Simulation summary

crystal  symmetry  system  method  volume [A^3/atom]  experimental value
Ti2Fe4GeSb  P4/mmm, #123  -  r2SCAN meta-GGA  13.2  -
SrMg4O5  Pmmn, #59  -  r2SCAN meta-GGA  12.0  -
SnIrTeSe6  P-31c, #163  -  r2SCAN+rVV10  24.9  -
BiAuTeSe  Cm  -  r2SCAN+rVV10  26.3  -
V2Mo3S10  Cmcm, #63  -  r2SCAN+rVV10  17.8  -
Al2Sn2O5  P21/c, #14  -  r2SCAN+rVV10  13.0  -
SrPtAs2O5  Cm, #8  -  r2SCAN meta-GGA  16.2  -
Y5B  P2/c, #13  -  r2SCAN meta-GGA  28.7  -
Y2ZrGeTe6  C2  -  r2SCAN+rVV10  32.9  -
NiAl6  P2/m, #10  spin-unpolarized  r2SCAN meta-GGA  15.6  -
Y2NiSiO6  P21/c  -  HSE06 hybrid DFT  10.3  -
ZrFe3Co8Al4  Pm-3m, #221  -  r2SCAN meta-GGA  11.9  -
Mg3O2(SeO3)  Pnma, #62  -  r2SCAN+rVV10  10.5  -
Ca6Pd5RhF24  P-1, #2  -  HSE06 hybrid DFT  14.0  -
CuMgFeO3  P2/m, #10  -  r2SCAN+U  10.7  -
IrP2O5  P1, #1  -  r2SCAN+rVV10  12.2  -
Zr8CoPd8CuPb8  P-42m  -  r2SCAN meta-GGA  20.9  -
LiVTe2  C2/m, #12  -  r2SCAN meta-GGA  23.5  -
Ba2Al2Se5  C2/c, #15  -  r2SCAN+rVV10  30.0  -
SrLa2CuO5  C2/m, #12  -  r2SCAN meta-GGA  15.0  -
RbFeSiO4  P31c, #159  -  r2SCAN+U  16.1  -
Cs15V(PO4)4Se4  I-4  -  r2SCAN meta-GGA  26.4  -
CrCoIrPdPtZn3  P4mm, #99  -  r2SCAN meta-GGA  13.4  -
BaCa2O3  P-3m1, #164  -  r2SCAN meta-GGA  15.8  -
In2Ge3N4  R-3m, #166  -  r2SCAN meta-GGA  14.7  -
YCo3Si  P4/nmm  -  r2SCAN meta-GGA  14.5  -
K3Rh2  P-1, #2  -  r2SCAN meta-GGA  49.5  -
ordered In0.25Al0.75N  P21, #4  -  r2SCAN meta-GGA  11.5  -
ReO3-type AlF3  -  -  r2SCAN meta-GGA  11.6  AlF3 (R-3c): volume = 10.90 Å³/atom (diffraction)
Zn3MoO5  P63/mmc  -  r2SCAN meta-GGA  13.0  -
ZrTi2C  Cm, #8  -  r2SCAN meta-GGA  15.6  -
InZrSbO6  P21  -  r2SCAN+rVV10  12.0  -